- orthorhombic Sr-Au-Zn-Ga compound SrAuZn2Ga (Imm2): OFR2 density of states within about 0.2 eV of the Fermi level 0.472 states/eV per atom
- Mg3ZnO4 (Pmmm), +1.2% biaxial strain in the (001) plane: r²SCAN mean lattice thermal conductivity at 300 K 17.29 W/(m K), mean lattice thermal conductivity at 300 K with a single isotope of each element 17.80 W/(m K)
- rhombohedral cobalt zirconium fluoride CoZrF6 (R-3), at 3 GPa: r2SCAN+rVV10 net magnetic moment 0.38 μB per atom
- orthorhombic Au2ZnSiS4 (Pmn2_1), -2.4% biaxial strain in the (001) plane: HSE06 (remark: without LO-TO splitting) highest zone-center phonon frequency 529 cm⁻¹
- orthorhombic magnesium zinc oxide MgZn3O4 (Pmm2): PBEsol calculated smallest direct gap 1.149 eV [expt.: MgZn3O4 (alloy, P63mc): band gap = 3.83 eV (film, optical absorption)]
- vacancy-ordered double perovskite Cs2PtBr6: HSE06 calculated smallest direct gap 2.404 eV [expt.: optical gap = 1.88 eV (powder)]
- hexagonal magnesium hafnium boride MgHf2B6 (P6/mmm): HSE06 density of states within about 0.2 eV of the Fermi level 0.138 states/eV per atom, shear modulus (Hill average) 218.2 GPa, Young's modulus (Hill average) 494.3 GPa, elastic constant C11 565.4 GPa, elastic constant C12 76.80 GPa, elastic constant C13 75.09 GPa
- tetragonal platinum indium germanide Pt5InGe (P4/mmm): PBEsol (remark: without LO-TO splitting) highest zone-center phonon frequency 245 cm⁻¹
- cubic Pd-Ag compound PdAg3 (Pm-3m): WC formation energy -0.05 eV per atom
- anti-ThCr2Si2-type La2BiO2, -0.8% biaxial strain in the (001) plane: SevenNet-l3i5 (machine-learned potential) volume 23.7 Å³ per atom
- half-Heusler TiCoSb (F-43m): WC hole mass (harmonic mean over directions) 0.745 m_e [expt.: hole mass = 1.9 m_e (half-Heusler C1b, single crystal, heavy holes, ARPES)]
- orthorhombic manganese iron silicide MnFe2Si3 (Cmmm): r²SCAN density of states within about 0.2 eV of the Fermi level 0.430 states/eV per atom, spin polarisation near the Fermi level -43.32 %, largest spin moment on one atom 2.020 μB
- Sc2YAlN4 (P4mm), on the lattice of Sc2InAlN4: HSE06 calculated band gap 0.86 eV
- tetragonal Cs2PbClBr5 (I4mm): DD-r2SCANH calculated smallest direct gap 2.776 eV
- trigonal In2AlP2Sb (P3m1): r2SCAN+SOC volume 26.8 Å³ per atom
- monoclinic Mo2S2SeTe (Cm): LDA hole mass (harmonic mean over directions) 0.910 m_e
- cubic sodium indium gallium fluoride NaIn2GaF6 (Fm-3m): PBEsol calculated band gap 3.06 eV
- Ga4NP2As (Pmm2): TM formation energy -0.24 eV per atom
- rhombohedral GaAl6P4As3 (R3m): PET-OMat-S (machine-learned potential) shear modulus (Hill average) 43.51 GPa, Young's modulus (Hill average) 109.1 GPa, elastic constant C11 139.6 GPa, elastic constant C12 45.01 GPa, elastic constant C13 36.05 GPa, elastic constant C33 151.0 GPa
- LuAu4 (I4/mmm), on the lattice of LaAu4: PBEsol density of states within about 0.2 eV of the Fermi level 0.428 states/eV per atom
- trigonal magnesium lanthanum palladium germanide MgLaPd2Ge2 (P-3m1): TM density of states within about 0.2 eV of the Fermi level 0.545 states/eV per atom
- tetragonal Cd-Zr-Zn compound Cd2Zr2Zn (I4/mmm): r2SCAN+rVV10 (remark: doubtful: it includes the strain energy of another functional's geometry) formation energy -0.21 eV per atom
- rhombohedral zirconium nitride Zr3N4 (R-3m), -1.6% biaxial strain in the (0001) plane: r²SCAN volume 12.1 Å³ per atom [expt.: unstrained Zr3N4 (I-43d): volume = 10.94 Å³/atom (diffraction)]
- In3Al4Sb7 (R3m): PBEsol mean electron effective mass 0.04 electron masses
- cubic In4P3Bi (P-43m): r2SCANh calculated smallest direct gap 0.336 eV
- hexagonal Ba-Cu-Ga compound BaCuGa (P-6m2): WC density of states within about 0.2 eV of the Fermi level 1.006 states/eV per atom, mean Fermi velocity 3.473 10⁵ m/s
- rocksalt BaTe: MS2 calculated band gap 1.85 eV
- trigonal Nb-Ta-Al compound NbTaAl10 (P312): r²SCAN formation energy -0.21 eV per atom
- Hg4SnPb3S4 (P3m1): SCAN+rVV10 formation energy -0.29 eV per atom
- Ga2As2STe5 (R3m): LDA calculated band gap 0.00 eV
- orthorhombic F (Cmce), at 1 GPa: r2SCAN+D3(BJ) volume 12.6 Å³ per atom
- hexagonal hafnium gallium nitride Hf2GaN (P6_3/mmc), +1% uniaxial strain along [1-100]: r²SCAN lattice constant a 3.227 Å, lattice constant c 13.79 Å, density 11.84 g/cm³, mean distance to the nearest neighbour 2.397 Å, shortest distance from Hf to its first shell of neighbours 2.239 Å, longest distance from Hf to its first shell of neighbours 2.253 Å